How well do first-principles methods describe La4Rh3 (I-43d)?

Lattice constant a. Calculations give 8.986 Å with r2SCAN meta-GGA. Experiment gives 8.961 Å (diffraction) and 8.922 Å (anti-Th3P4 type, 41.5 to 42.5 at% Rh, X-ray diffraction).

Volume. Calculations give 25.42 Å³/atom with r2SCAN+rVV10, 26.09 Å³/atom with MACE-MPA-0 (machine-learned potential), 25.94 Å³/atom with r2SCAN meta-GGA and 26.17 Å³/atom with DFT (PBE). Experiment gives 25.70 Å³/atom (diffraction).